crystal; space group; case; theory; remark; average volume per atom [Å^3/atom]; measured
Ge13C; I-4m2; +2% biaxial strain in the (001) plane; DFT (PBEsol); -; 21.5; -
tetragonal HfV2Ga4; No. 139; -; SG4; -; 14.9; -
ZrGe2O6; Cm; -; MACE-MPA-0 (machine-learned potential); doubtful; 11.3; -
PbSe2; P42/mnm; -; hybrid DFT (HSE06); -; 30.7; -
Li2BiSbTe4; P2/m; -; DFT (PBEsol); -; 27.9; -
orthorhombic CuSi2P3; No. 44; at 3 GPa; SOGGA; -; 17.1; -
ZrHf2C2; Immm; -; DFT (r2SCAN); -; 15.2; -
Hf2Ti2O; P4/mmm; -; AM05; -; 15.6; -
AgCuZnGeTe4; I-4; +1.5% biaxial strain in the (001) plane; DFT (PBEsol); -; 28.4; -
tetragonal HfPd2Si2; No. 139; -; DFT (LDA); -; 15.1; -
Ta; Pm-3n; -; DFT (LDA); -; 17.7; Ta (P-421m): volume 18.41 Å³/atom (diffraction)
zinc-blende BeS; -; -; r2SCAN0; -; 14.3; -
trigonal Ru2Al3; No. 164; -; DFT (r2SCAN); -; 15.3; -
rhombohedral Sc2SbAsO6; No. 160; -0.8% biaxial strain in the (10-10) plane; r2SCAN-L; -; 14.6; -
stannite Cu2CdSiTe4; I-42m; -2% uniaxial strain along [100]; sX-LDA; -; 27.4; -
tetragonal CrO; No. 131; -; hybrid DFT (HSE06); "not the ground state; doubtful"; 12.3; -
monoclinic NbTiSi4; No. 12; -; HISS; -; 14.0; -
monoclinic Sn3Ge5; No. 8; -; DFT (PBEsol); -; 27.1; -
orthorhombic V3Al4; No. 71; -; DFT (PBEsol); -; 14.2; -
tetragonal V3Pd2; No. 139; -; PET-MAD-S 1.6 (machine-learned potential); -; 13.9; -
orthorhombic Cd3HgS4; No. 65; -; DFT (r2SCAN); -; 20.6; -
tetragonal GaAlP2; No. 115; -; DFT (PBEsol); -; 20.3; -
anti-CdI2-type Ta2C; -; -; optB88-vdW; -; 13.9; volume 13.77 Å³/atom (293 K, diffraction)
scheelite-type CaMoO4; No. 88; -2% biaxial strain in the (001) plane; DFT (r2SCAN); -; 12.6; unstrained CaMoO4 (I41/a): volume 12.98 Å³/atom (diffraction)
trigonal Ti2NbIr9; No. 164; -; DFT (r2SCAN); -; 14.5; -
cubic Mg2AuAg; No. 225; started as Fm-3m; LAK; -; 18.4; -
tetragonal Ni2CuGa; No. 139; -; DFT (PBEsol); -; 11.2; -
CuInW2O8; C2/c; -; DFT (r2SCAN); -; 11.6; volume 11.68 Å³/atom (diffraction)
tetragonal Li2HgSiSe4; No. 82; -; DFT (r2SCAN); -; 24.4; -
monoclinic Cu2Te2S; No. 12; +3% biaxial strain in the (001) plane; r2SCAN+SOC; -; 23.0; -
trigonal GaSnSb; No. 164; -1.5% uniaxial strain along [1-100]; DFT (LDA); -; 29.5; -
rhombohedral MnCo4Ga3; No. 166; -2.4% biaxial strain in the (0001) plane; DFT (PBEsol); -; 11.0; -